tetragonal BeZn3Te4 [I-42m, tetragonal], +2% biaxial (001) strain at constant perpendicular cell length | DSH | calculated band gap: 2.84 eV
trigonal Ta4TeSe7 [P3m1, trigonal] | HSEsol | calculated band gap: 0.00 eV
orthorhombic Zr2TeS [Pmc2_1, orthorhombic] | OFR2 | calculated band gap: 0.00 eV
tetragonal Sc4Mo4Sn3Ge [I4mm, tetragonal], at the lattice parameters of Sc4Nb4Sn3Ge | DFT-PBEsol | calculated band gap: 0.00 eV
monoclinic Cu5Sn [P2/m, monoclinic] | HSE12s+SOC | calculated band gap: 0.00 eV [measured: Cu5Sn (phase not stated): band gap = 0 eV (metallic, no gap)]
ZrS2Br2 [C2/m], -1% biaxial strain in the (001) plane | HSE06+D3 | calculated band gap: 2.41 eV
trigonal CaZn2P2 [P-3m1, trigonal], +3% uniaxial deformation along [11-20] | DFT (r2SCAN) | calculated band gap: 0.77 eV
trigonal TiPt2S2Se4 [P3m1, trigonal] | PBEsol+DMFT | calculated band gap: 0.00 eV
orthorhombic Mo2RuNi [Cmmm, orthorhombic] | hybrid DFT (HSE06) | calculated band gap: 0.00 eV
monoclinic Cs4Cu4Te3Se [Cm, monoclinic] | DFT-PBEsol | calculated band gap: 1.41 eV
monoclinic PbV2O6 [C2/m, monoclinic] | GW (G0W0 from r2SCAN) | calculated band gap: 3.74 eV [measured: PbV2O6 (Pnma): band gap = 2.6 eV]
orthorhombic Mg2GeO4 [Cmc2_1, orthorhombic] | DFT-PBEsol | calculated band gap: 3.32 eV [measured: Mg2GeO4 (spinel, Fd-3m): optical gap = 5.1 eV (film, spectroscopic ellipsometry)]
trigonal SrK2S2 [P-3m1, trigonal] | hybrid DFT (HSE06) | calculated band gap: 3.56 eV
monoclinic Sc6BiSbPS3 [C2, monoclinic] | hybrid DFT (HSE06) | calculated band gap: 0.00 eV
h-BN, strained +3.6% in shear between [11-20] and [0001] | QSGW (remark: doubtful: the step to a band edge, which was taken from another method's bands, may not hold here) | calculated band gap: 6.82 eV [measured: unstrained BN (hexagonal, P63/mmc): band gap = 6.4 eV (approximate)]
Be2Mg2Se3Te [R3m], -2% uniaxial strain along [1-100] | hybrid DFT (HSE06) | calculated band gap: 1.80 eV
tetragonal LaLuCu2O2Te2 [P4mm, tetragonal] | hybrid DFT (HSE06) | calculated band gap: 1.94 eV
Hf3TiZn4 [Im-3m] | vdW-DF2 | calculated band gap: 0.00 eV
rock-salt PbSe [Fm-3m], +1% biaxial strain in the (110) plane, other dimensions held | DD-r2SCANH+SOC | calculated band gap: 0.19 eV [measured: unstrained PbSe (Fm-3m): band gap = 0.27 eV (approximate)]
orthorhombic Na2AgI3 [Immm, orthorhombic] | HISS+SOC | calculated band gap: 3.70 eV
orthorhombic LiTiNO [Pmmn, orthorhombic] | QSGW | calculated band gap: 2.67 eV
tetragonal RbCdP [P4/nmm, tetragonal], at the lattice parameters of KCdP | r2SCANh | calculated band gap: 1.40 eV
orthorhombic Ba2SrO3 [Immm, orthorhombic], +3% uniaxial deformation along [010] | DD-r2SCANH | calculated band gap: 4.84 eV
LuSi [Cmcm], on the lattice of ScSi | DFT-PBEsol | calculated band gap: 0.00 eV [measured: unstrained LuSi (Cmcm): band gap = 0 eV (metallic, no gap)]